1. Sn$_{2}$GeSiO$_{8}$ (Pm, No. 6), +1.5% (001) biaxial strain, out-of-plane dimension fixed: GGA-PBE mean nearest-neighbour distance 1.932 Å, shortest bond length from Si to its first coordination sphere 1.782 Å, maximum first-shell bond length around silicon 1.950 Å
2. CdSiSb$_{2}$ (P4/mmm, No. 123): GGA-PBEsol formation energy 0.29 eV per atom
3. Li$_{2}$KPS$_{4}$ (I$\bar{4}$2m, No. 121): DFT-LDA directionally averaged hole effective mass (harmonic mean) 1.155 m_e, G$_{H}$ 17.99 GPa, Hill Young's modulus E$_{H}$ 46.23 GPa, stiffness matrix element C11 69.46 GPa, stiffness matrix element C12 30.62 GPa
4. GeTaCSn (Pmm2, No. 25): GGA-PBE formation energy 0.55 eV per atom
5. Al$_{2}$PAs (P$\bar{4}$m2, No. 115), sheared by +3.6% between the [100] and [001] axes: DFT-LDA calculated minimum direct energy gap 1.262 eV
6. TiHfS$_{4}$, two-dimensional crystal: HSE calculated minimum direct energy gap 1.263 eV
7. YSi2NbO8 (I-4), -2.4% biaxial strain in the (001) plane: GGA-PBE lattice parameter a 4.656 Å, lattice parameter c 11.05 Å, ρ$_{calc}$ 5.076 g/cm^3, mean nearest-neighbour distance 1.735 Å, shortest bond length from O to its first coordination sphere 1.657 Å, maximum first-shell bond length around oxygen 1.667 Å
8. HfBaO$_{2}$F$_{2}$ (R3m, No. 160), at a pressure of 4.5 GPa: PET-OMAD-S (machine-learned potential) volume 13.8 A^3/atom
9. ZnHfO3 (R3c), +4.5% shear strain between [11-20] and [0001]: PBE0@PBE calculated minimum direct energy gap 6.193 eV
10. Mg2CdZn2Se5 (Imm2): MACE-MPA-0 (machine-learned potential) lowest zone-centre optic mode frequency (negative when imaginary) 38.70 cm⁻¹
11. InGaSb2 (P3m1), +3.6% shear strain between [1-100] and [0001]: GGA-PBEsol mean nearest-neighbour distance 2.710 Å, shortest bond length from Ga to its first coordination sphere 2.662 Å, maximum first-shell bond length around gallium 2.710 Å
12. TaAs (I4$_{1}$md, No. 109): LAK (remark: doubtful: it includes the strain energy of another functional's geometry) formation energy -0.49 eV per atom
13. ZrS$_{2}$, two-dimensional crystal: HSEsol calculated minimum direct energy gap 2.556 eV
14. AgNS$_{3}$ (R3c, No. 161): GGA-PBE (remark: without LO-TO splitting) top zone-centre optical mode 768 cm⁻¹
15. Nb$_{2}$Ta$_{2}$AsP$_{3}$ (C2, No. 5): PET-MAD-S 1.6 (machine-learned potential) G$_{H}$ 99.36 GPa, Hill Young's modulus E$_{H}$ 248.9 GPa
16. PbGaTa$_{6}$ (Pm$\bar{3}$, No. 200): r2SCAN+rVV10 average DOS within approximately ±0.2 eV of the Fermi level 1.280 states/eV per atom
17. beta-tin Si (I4$_{1}$/amd, No. 141), +2% (001) biaxial strain, out-of-plane dimension fixed: GGA-PBEsol (remark: without LO-TO splitting) top zone-centre optical mode 301 cm⁻¹; vs experiment: unstrained Si (Fd-3m): highest zone-centre phonon 520.9 cm⁻¹ (Raman)
18. Ta$_{5}$C$_{6}$ (P6$_{3}$/mcm, No. 193): PET-OMAD-S (machine-learned potential) volume 11.6 A^3/atom
19. ScYLa$_{2}$O$_{6}$ (Amm2, No. 38): revPBE (remark: doubtful) directionally averaged hole effective mass (harmonic mean) 1.305 m_e
20. NbZrHf$_{2}$O$_{8}$ (P$\bar{4}$2m, No. 111): SevenNet-0 (machine-learned potential) stiffness matrix element C44 26.46 GPa, Poisson's ratio (Hill) 0.393, polycrystalline longitudinal sound velocity 5.173 km/s, aggregate shear-wave velocity V$_{S}$ 2.171 km/s, Debye temperature from elastic constants 325.7 K
21. Ti$_{3}$CaSr$_{2}$O$_{9}$ (P4/mmm, No. 123), at a pressure of 4.5 GPa: AM05 calculated minimum direct energy gap 2.262 eV
22. SrRuO3 (I4/mcm): rSCAN net spin moment 0.41 μB per atom; vs experiment: SrRuO3 (perovskite): saturation moment per atom 0.32 μB (approximate, ground state)
23. TiZrPb$_{2}$O$_{6}$ (P4/mmm, No. 123): GGA-PBEsol lattice parameter a 4.048 Å, lattice parameter c 8.020 Å, ρ$_{calc}$ 8.205 g/cm^3, mean nearest-neighbour distance 2.140 Å, min. NN distance for Pb 2.775 Å
24. Sn$_{2}$Zn$_{3}$MgSi$_{2}$N$_{8}$ (C2, No. 5), +2.4% uniaxial strain parallel to [100]: GGA-PBE volume 12.3 A^3/atom
25. NbSiC$_{2}$ (P3m1, No. 156), +0.75% uniaxial strain parallel to [1$\bar{1}$00]: CHGNet 0.3.0 (machine-learned potential) volume 12.3 A^3/atom
26. AlScN$_{2}$ (Cm, No. 8): SevenNet-l3i5 (machine-learned potential) relative energy E$_{rel}$ (reference: P3m1 ordering) -26.08 meV atom⁻¹
27. VBiBr$_{6}$, two-dimensional crystal, +3% uniaxial strain along the shortest lattice vector: HSE calculated band gap E$_{g}$ 2.32 eV
28. α-NaVO3 (C2/c), -1% biaxial strain in the (001) plane: GGA-PBE (remark: doubtful) directionally averaged hole effective mass (harmonic mean) 4.828 m_e
29. Si$_{2}$GeSn (P3m1, No. 156): PET-OMat-S (machine-learned potential) (remark: doubtful: it relaxed to a cell whose proportions differ from the given one's by over 8%) volume 24.5 A^3/atom
30. PtSn$_{2}$S$_{5}$Se (P3m1, No. 156): HSE calculated minimum direct energy gap 2.014 eV
31. AlB2-type YB2 (P6/mmm), +1.5% uniaxial strain along [1-100]: DFT-LDA volume 11.7 A^3/atom; vs experiment: unstrained YB2 (P6/mmm): volume 12.12 Å³/atom (diffraction)
32. Cd$_{2}$ZnSe$_{2}$Te (P3m1, No. 156): GGA-PBE formation energy -0.58 eV per atom